Simulation summary

formula	space group	case	observed	theory	remark	top optical phonon [cm⁻¹]
Ge1 Ni6 Si2	P-6	-	-	PET-OMat-S (machine-learned potential)	without LO-TO splitting	391
Ba1 O6 Pb1 Zr2	Pmm2	-	-	DFT (PBEsol)	without LO-TO splitting	708
Ir2 O8 Ti1 W1	Pm	-	-	CHGNet 0.3.0 (machine-learned potential)	without LO-TO splitting	678
Mn1 Na1 O2	C2/m	at the lattice parameters of NaNiO2	-	DFT (PBE)	without LO-TO splitting	597
In2SbAs	P-4m2	-1.5% uniaxial strain along [001]	-	DFT (PBE)	doubtful: the k-mesh, or the interpolation on it, may be too coarse; without LO-TO splitting	191
Cd1 O4 Pb3	P4mm	-	-	MACE-MPA-0+D3(BJ) (machine-learned potential)	without LO-TO splitting	493
L10 NiZn	P4/mmm	+0.5% uniaxial deformation along [110]	-	DFT (PBE)	without LO-TO splitting	248
Cd1 Hg1 S1 Se1	P3m1	-0.8% uniaxial deformation along [0001]	-	PBEsol+D3	without LO-TO splitting	284
purple plague (AuAl2)	Fm-3m	+0.8% uniaxial strain along [001]	-	DFT (PBEsol)	without LO-TO splitting	271
K1 La1 O6 Sn2	P4/mmm	-	-	DFT (PBE)	without LO-TO splitting	699
S3 W1	Pm-3m	ε_biax = +2.4% in the (111) plane	-	r2SCAN meta-GGA	without LO-TO splitting	346
Mg1 O2 Zn1	P-3m1	-2.4% uniaxial deformation along [11-20]	-	PET-MAD-S 1.6 (machine-learned potential)	without LO-TO splitting	680
rock-salt LaS	Fm-3m	-	-	MACE-MPA-0 (machine-learned potential)	without LO-TO splitting	226
Al3 Co1 Cu1	P3m1	-	-	EAM (force field)	without LO-TO splitting	319
Ag1 As1 Ca1	P-62m	ε_biax = -1.6% in the (0001) plane	-	PET-MAD-S 1.6 (machine-learned potential)	without LO-TO splitting	247
Cd1 Te2 Zn1	R3m	ε_biax = +2% in the (0001) plane	-	DFT-LDA	without LO-TO splitting	183
Ag1 I2 In1	I4/mcm	+2% biaxial strain parallel to (110), zero out-of-plane strain	-	DFT (PBEsol)	without LO-TO splitting	134
zinc-blende SnGe	-	-	-	DFT (PBE)	without LO-TO splitting	220
1T-TaSe2	-	ε_biax = -4.5% in the (0001) plane	-	DFT-LDA	without LO-TO splitting	283
Cl6 Lu1 Sc1	R3	-	-	PET-OMat-S+D3(BJ) (machine-learned potential)	without LO-TO splitting	308
β-cristobalite SiO2	I-42d	-	SiO2 (rutile (stishovite), P42/mnm): highest zone-centre phonon 967 cm⁻¹ (Raman scattering)	DFT (PBE)	without LO-TO splitting	1102
Cd3BeS2Se2	Cmm2	-	-	DFT (PBEsol)	without LO-TO splitting	479
yuanjiangite (AuSn)	-	-	-	DFT (PBEsol)	without LO-TO splitting	162
As2 Ca1 Ga1 Li1	P3m1	ε_biax = -2.4% in the (0001) plane	-	DFT (PBE)	without LO-TO splitting	392